{"compound": "Al7InN8", "space_group": "P3m1, No. 156", "system": "+2% biaxial strain in the (10-10) plane", "method": "HSE06@PBE", "calculated band gap [eV]": 2.33}
{"compound": "GeS4Si", "space_group": "I-4, No. 82", "method": "GGA-PBEsol", "minimum optical phonon frequency ω_min at the Γ point (imaginary modes negative) [cm⁻¹]": 102.9}
{"compound": "La2PtSiO6", "space_group": "P4/mmm", "method": "SevenNet-0 (machine-learned potential)", "remark": "without LO-TO splitting", "ω_max(Γ) [cm⁻¹]": 921}
{"compound": "MgN2Sn", "space_group": "P3m1, No. 156", "system": "on the lattice of MgGeN2", "method": "PET-OMat-S (machine-learned potential)", "incompressibility [GPa]": 217}
{"compound": "GaH2F", "space_group": "P4/mmm", "method": "GGA-PBEsol", "remark": "without LO-TO splitting", "ω_max(Γ) [cm⁻¹]": 1741}
{"compound": "Cu2S", "space_group": "Pn-3m, No. 224", "system": "-1.5% biaxial strain in the (001) plane", "method": "GGA-PBEsol", "V/N [Å³/atom]": 19.5, "expt.": "unstrained Cu2S (P43212): volume = 15.02 Å³/atom (diffraction)"}
{"compound": "C5Si4Sn", "space_group": "R3m, No. 160", "method": "PET-OMat-S (machine-learned potential)", "formation energy from the elements [eV/atom]": 0.06}
{"compound": "HfPbS3", "space_group": "Pm-3m, No. 221", "system": "on the lattice of PbVS3", "method": "LDA", "remark": "doubtful: the gap is so narrow that the bands may be crossed or inverted", "calculated band gap [eV]": 0.03}
{"compound": "Ca2H6Ru", "space_group": "Fm-3m, No. 225", "method": "GGA-PBE", "VRH shear modulus G [GPa]": 41.15, "Hill Young's modulus EH [GPa]": 99.61, "single-crystal elastic constant C11 [GPa]": 123.0, "single-crystal elastic constant C12 [GPa]": 24.50, "single-crystal elastic constant C44 [GPa]": 36.49}
{"compound": "N2WZr", "space_group": "P-6m2, No. 187", "system": "+2% uniaxial strain along [0001]", "method": "GGA-PBEsol", "V/N [Å³/atom]": 10.9}
{"compound": "GeN4SiZn2", "space_group": "Pc, No. 7", "system": "+2.4% uniaxial strain along [001], other dimensions held", "method": "GGA-PBEsol", "strain energy per atom [meV/atom]": 6.386, "σ (uniaxial, tension positive) [GPa]": 8.019}
{"compound": "FeMnNi5Pd", "space_group": "P4/mmm, No. 123", "system": "-2.25% biaxial strain in the (001) plane", "method": "GGA-PBEsol", "lattice constant a [Å]": 3.497, "length of lattice vector c [Å]": 7.264, "ρ_calc [g/cc]": 9.544, "mean nearest-neighbor separation [Å]": 2.473, "shortest Mn–X distance (X in the first shell) [Å]": 2.473, "first-shell Mn bond distance (max.) [Å]": 2.488}
{"compound": "As3GaIn3P", "space_group": "Pmm2, No. 25", "method": "GGA-PBEsol", "formation energy from the elements [eV/atom]": -0.21}
{"compound": "WMoSe4", "space_group": "Pmma", "system": "+1% biaxial strain in the (100) plane", "method": "HSE06@PBE", "calculated band gap [eV]": 1.18, "expt.": "Mo0.5W0.5Se2 (monolayer, P63/mmc): optical gap = 1.57 eV (monolayer, 300 K, photoluminescence)"}
{"compound": "PtPdSi2", "space_group": "Pmn21", "system": "+0.8% biaxial strain in the (100) plane", "method": "GGA-PBEsol", "lattice constant a [Å]": 3.503, "lattice parameter b [Å]": 5.605, "length of lattice vector c [Å]": 6.055, "ρ_calc [g/cc]": 9.991, "mean nearest-neighbor separation [Å]": 2.435, "shortest Si–X distance (X in the first shell) [Å]": 2.427}
{"compound": "Al2C2Cr3Ti", "space_group": "P3m1, No. 156", "system": "-2.4% uniaxial strain along [11-20]", "method": "GGA-PBEsol", "lattice constant a [Å]": 2.856, "length of lattice vector c [Å]": 12.90, "ρ_calc [g/cc]": 5.208, "mean nearest-neighbor separation [Å]": 2.123, "shortest Al–X distance (X in the first shell) [Å]": 2.628, "first-shell Al bond distance (max.) [Å]": 2.856}
{"compound": "C3Mo2SiZr2", "space_group": "P63mc, No. 186", "system": "-2% uniaxial strain along [0001]", "method": "GGA-PBEsol", "electronic density of states near the Fermi level (within about 0.4 eV) [states/eV per atom]": 0.358, "strain energy per atom [meV/atom]": 4.599, "σ (uniaxial, tension positive) [GPa]": -5.687}
{"compound": "AuNiSi4", "space_group": "P4/mmm, No. 123", "system": "at 3 GPa", "method": "GGA-PBE", "V/N [Å³/atom]": 15.5}
{"compound": "Au4P4PbSn", "space_group": "Amm2, No. 38", "method": "vdW-DF2", "electronic density of states near the Fermi level (within about 0.2 eV) [states/eV per atom]": 0.411}
{"compound": "AlLa2MnO6", "space_group": "P4/mmm, No. 123", "system": "at 5 GPa", "method": "GGA-PBEsol", "remark": "doubtful", "electronic density of states near the Fermi level (within about 0.2 eV) [states/eV per atom]": 0.176, "spin polarization near EF [%]": -35.28}
{"compound": "CdS3Zn2", "space_group": "Imm2, No. 44", "method": "GGA-PBE", "V/N [Å³/atom]": 22.0}
{"compound": "BaAl4", "space_group": "I4/mmm", "system": "+4.5% biaxial strain in the (001) plane", "method": "r²SCAN", "V/N [Å³/atom]": 25.0}
{"compound": "rhombohedral Bi", "space_group": "R-3m", "system": "at 3 GPa", "method": "PW91", "V/N [Å³/atom]": 34.3, "expt.": "Bi (R-3m) at ambient pressure: volume = 35.39 Å³/atom (diffraction)"}
{"compound": "Fe3MnPr8", "space_group": "P63mc, No. 186", "method": "GGA-PBE", "formation energy from the elements [eV/atom]": 0.29}
{"compound": "BiLi4Nb2O12Ta", "space_group": "R3, No. 146", "system": "+3% uniaxial strain along [0001]", "method": "PBE0@PBE", "calculated band gap [eV]": 4.07}
{"compound": "cubic ZrO2", "space_group": "Fm-3m", "method": "GGA-PBE", "ΔE relative to Pca21 [meV/atom]": 47.18}
{"compound": "AsGaInN", "space_group": "R3m, No. 160", "method": "SevenNet-0 (machine-learned potential)", "minimum optical phonon frequency ω_min at the Γ point (imaginary modes negative) [cm⁻¹]": 38.51}
{"compound": "YLuO3", "space_group": "P3m1", "system": "on the lattice of LaLuO3", "method": "GGA-PBEsol", "remark": "without LO-TO splitting", "ω_max(Γ) [cm⁻¹]": 477}
{"compound": "CdClPSn", "space_group": "P3m1, No. 156", "method": "LDA", "formation energy from the elements [eV/atom]": -0.19}
{"compound": "Se", "space_group": "P3121, No. 152", "method": "r2SCAN+rVV10", "remark": "doubtful: it relaxed to a cell whose proportions differ from the given one's by over 8%", "incompressibility [GPa]": 21, "expt.": "bulk modulus = 9.1 GPa (hexagonal, 298 K)"}
{"compound": "SSeTa", "space_group": "P63mc, No. 186", "method": "TPSS", "electronic density of states near the Fermi level (within about 0.2 eV) [states/eV per atom]": 0.787}
{"compound": "cubic GeTe", "space_group": "Fm-3m, No. 225", "method": "GGA-PBEsol", "ρ_calc [g/cc]": 6.460, "mean nearest-neighbor separation [Å]": 2.952, "lattice constant a [Å]": 5.905, "average distance from the Ge site to its 6 nearest neighbors [Å]": 2.952, "expt.": "density = 5.97 g/cm³ (NaCl type, solid at the melting point), a = 6.01 Å (rocksalt)"}